DFT results

tetragonal Ni2B (space group I4/mcm, tetragonal), substitutional gallium impurity at the boron site, substituted fraction x = 1/8 | r2SCAN meta-GGA | energy of substitution: 1.45 eV
Cu4Sn3Bi (space group Pmm2) | HSE06 hybrid DFT | formation enthalpy: 0.02 eV atom⁻¹
YFBr2, neutral fluorine vacancy in a sheet, simulation box of 36 atoms | AM05 | ionization potential (IP): 3.71 eV
trigonal CaPdSeO6 (space group P312, trigonal) | SevenNet-l3i5 (machine-learned potential) | mean atomic volume: 12.9 Å3/atom
rhombohedral LiSnAs (10-11) (space group R-3m, rhombohedral), slab thickness = 10.8 Å | DFT-LDA | ionization potential (IP): 3.82 eV
orthorhombic InSbSe3 (100) (space group Pnma, orthorhombic), slab thickness = 10.1 Å | HISS | calculated Eg: 1.53 eV; vs observed: bulk InSbSe3 (Pnma): band gap 0.92 eV (optical measurement)
tetragonal Ti8Nb (001) (space group I4/mmm, tetragonal), slab thickness = 4.0 Å | r2SCAN meta-GGA | density of states N(E) averaged over approximately EF ± 0.2 eV: 1.090 states/eV per atom
Y4AuAg3 (space group P4/mmm), neutral Ag vacancy (site 1 of 2), 32-atom cell | r2SCAN+SOC | density of states N(E) averaged over approximately EF ± 0.4 eV: 0.687 states/eV per atom
Ba2NbN3 (space group C2/c), (001) surface, 6.6 Å film | HSE06 hybrid DFT | average nearest-neighbour interatomic distance: 2.150 Å | extent of the slab's atomic coordinates along the surface normal: 4.950 Å | minimum interatomic distance: 1.845 Å
trigonal CsScMnBr6 (space group P312, trigonal) | HISS | calculated Eg: 4.77 eV
Mg2Zn4S5Se (space group Cm) | r2SCAN+D3(BJ)-ATM | calculated max. energy gap near EF: 2.762 eV | calculated HOMO-LUMO energy gap ΔEHL: 2.762 eV
monoclinic Y4AuGaO (space group P2_1/m, monoclinic), neutral gallium-on-yttrium antisite defect (next to 1 O), simulation box of 28 atoms | r2SCAN meta-GGA | max. displacement of host atoms: 0.316 Å
LiRhF6 (space group R-3), Fe substituting for Rh, 1 in 4 | GGA-PBEsol (remark: doubtful: two programs disagree under PBEsol) | density of states N(E) averaged over approximately EF ± 0.4 eV: 0.467 states/eV per atom | spin polarization near the Fermi level: -57.53 % | M_tot per cell: 3 Bohr magnetons
hexagonal MoRu7 (space group P-6m2, hexagonal) | PET-MAD-S 1.6 (machine-learned potential) | formation enthalpy: 0.02 eV atom⁻¹
PtTe, (101) surface slab, thickness ≈ 14 Å, S substituted for the outermost Te | BEEF-vdW | ionization potential (IP): 5.53 eV
Si4CGe3 (space group P-4m2), neutral C vacancy, 64-atom cell | optPBE-vdW | density of states N(E) averaged over approximately EF ± 0.4 eV: 0.146 states/eV per atom
La3CdO4 (space group Pm-3m), P substituting for O (next to 6 La), 25% P | HSEsol | density of states N(E) averaged over approximately EF ± 0.4 eV: 0.287 states/eV per atom
Mo5B2As (space group I4/mcm) | GGA-PBEsol | formation enthalpy: -0.34 eV atom⁻¹
rock-salt GaN (space group Fm-3m), Ta substituting for Ga, 1 in 27 | DFT-LDA | calculated max. energy gap near EF: 0.561 eV | calculated HOMO-LUMO energy gap ΔEHL: 0.000 eV; vs observed: undoped GaN (2H, P63mc): band gap 3.39 eV (300 K)
triclinic BaSiTe3 (001) (space group P-1, triclinic), slab thickness = 7.9 Å | HSE06 hybrid DFT | calculated direct gap Eg,dir: 2.036 eV
K2AuCoO4 (space group Amm2), (010) surface, 11.1 Å film | HISS | calculated Eg: 3.75 eV
tetragonal BeAg2SnSe4 (space group I-4, tetragonal) | r2SCAN+rVV10 | directionally averaged hole effective mass (harmonic mean): 0.337 m0
tetragonal CaPd2SiP (100) (space group I4mm, tetragonal), slab thickness = 4.1 Å | PET-OMAD-S (machine-learned potential) | surface energy per unit area: 1.14 J/m^2
tetragonal ordered Fe2Ga0.5Al2.5 (space group P4/mmm, tetragonal), substitutional lithium impurity at the gallium site, substituted fraction x = 1/4 | PBEsol+DMFT | largest local d moment surviving at long times in the paramagnet: 0.664 Bohr magnetons | largest instantaneous d-shell moment m_inst: 1.757 Bohr magnetons
tetragonal PbSn2SSe2 (space group I4/mmm, tetragonal), neutral selenium vacancy, 30-atom supercell, referenced to the pure elements | SCAN+rVV10 (remark: doubtful: it includes the strain energy of another functional's geometry) | defect formation enthalpy ΔHf: 1.89 eV
hexagonal FeCoSi (space group P-62m, hexagonal), neutral iron-on-cobalt antisite defect, simulation box of 27 atoms | r2SCAN meta-GGA | mean outward displacement of first-shell atoms from the defect site: 0.079 Å | max. displacement of host atoms: 0.187 Å
tetragonal Ti2Co2Cu2GaAl (space group P-4m2, tetragonal), neutral gallium-on-copper antisite defect, simulation box of 32 atoms | BEEF-vdW | density of states N(E) averaged over approximately EF ± 0.4 eV: 0.723 states/eV per atom
hexagonal CaLaPt2Ni6B2 (space group P6/mmm, hexagonal), neutral nickel-on-boron antisite defect, simulation box of 36 atoms | r2SCAN+rVV10 (remark: doubtful: the average over energy may be far from the value at the Fermi level itself, and can even change the other way) | density of states N(E) averaged over approximately EF ± 0.4 eV: 0.623 states/eV per atom
tetragonal YScCu (110) (space group I4mm, tetragonal), slab thickness = 11.7 Å | r2SCAN meta-GGA | average nearest-neighbour interatomic distance: 2.736 Å | extent of the slab's atomic coordinates along the surface normal: 9.585 Å | minimum interatomic distance: 2.614 Å
rhombohedral RuRh2Co (space group R-3m, rhombohedral) | MACE-MPA-0 (machine-learned potential) | mean atomic volume: 13.5 Å3/atom
trigonal Na2ReI6 (space group P-31m, trigonal) | rVV10 (remark: not the ground state) | G_VRH: 4.76 GPa | Hill-averaged Young's modulus: 12.67 GPa | elastic tensor component C11: 24.16 GPa | elastic tensor component C12: 9.96 GPa | elastic tensor component C13: 5.40 GPa | elastic tensor component C33: 22.62 GPa
YZnGa3, (100) film, about 8 Å thick, with Sn for the outermost Ga | HSEsol | workfunction: 3.94 eV